Formula; Space group; System; Theory; Result; measured
CuInSb; P4/nmm; -; OFR2; DOS within ~0.2 eV of EF 0.398 states/eV per atom; -
ZnCuAl; #40; -; HSE06; DOS within ~0.2 eV of EF 0.115 states/eV per atom; -
TiNbVW; #216; +1.5% biaxial strain in (001), no Poisson relaxation; WC; "DOS within ~0.2 eV of EF 1.750 states/eV per atom; average Fermi velocity 3.663 10⁵ m/s"; -
Ta4GaC2As; P-6m2; -; r2SCAN; DOS within ~0.2 eV of EF 0.287 states/eV per atom; -
Tl4SbPBi2; #82; in the In4SbPBi2 lattice; r2SCAN+SOC; DOS within ~0.2 eV of EF 0.116 states/eV per atom; -
Zr2TiTe6; #164; -; HSE06+D3(BJ); DOS within ~0.2 eV of EF 0.263 states/eV per atom; -
Sr2YScNi4Zn2; #21; in the Sr2YScPt4Zn2 lattice; r2SCAN+rVV10; DOS within ~0.2 eV of EF 0.617 states/eV per atom; -
Sn3S3Se2Te; #156; in the Zr3S3Se2Te lattice; optB88-vdW; DOS within ~0.2 eV of EF 0.175 states/eV per atom; -
NbRu3B; #221; -; PBEsol; "DOS within ~0.2 eV of EF 0.299 states/eV per atom; Hill shear modulus 183.0 GPa; aggregate Young's modulus Y (VRH) 453.1 GPa; C11 606.6 GPa; C12 129.1 GPa; C44 153.0 GPa"; -
Ti3C; #167; -; PBEsol; DOS within ~0.2 eV of EF 0.815 states/eV per atom; -
magnesium silver antimonide; #186; -; PBEsol; "DOS within ~0.2 eV of EF 0.161 states/eV per atom; Hill shear modulus 14.63 GPa; aggregate Young's modulus Y (VRH) 40.86 GPa; C11 92.36 GPa; C12 78.03 GPa; C13 37.96 GPa"; MgAgSb (I-4c2): Young's modulus = 55 GPa (polycrystal, nanostructure, indentation)
3R-niobium(IV) selenide; -; uniaxial strain ∥ [11-20]: -1.5%, transverse dimensions constant; rVV10; "DOS within ~0.2 eV of EF 0.968 states/eV per atom; average Fermi velocity 2.290 10⁵ m/s; strain energy 2.206 meV atom⁻¹; uniaxial normal stress (compression negative) -2.123 GPa"; -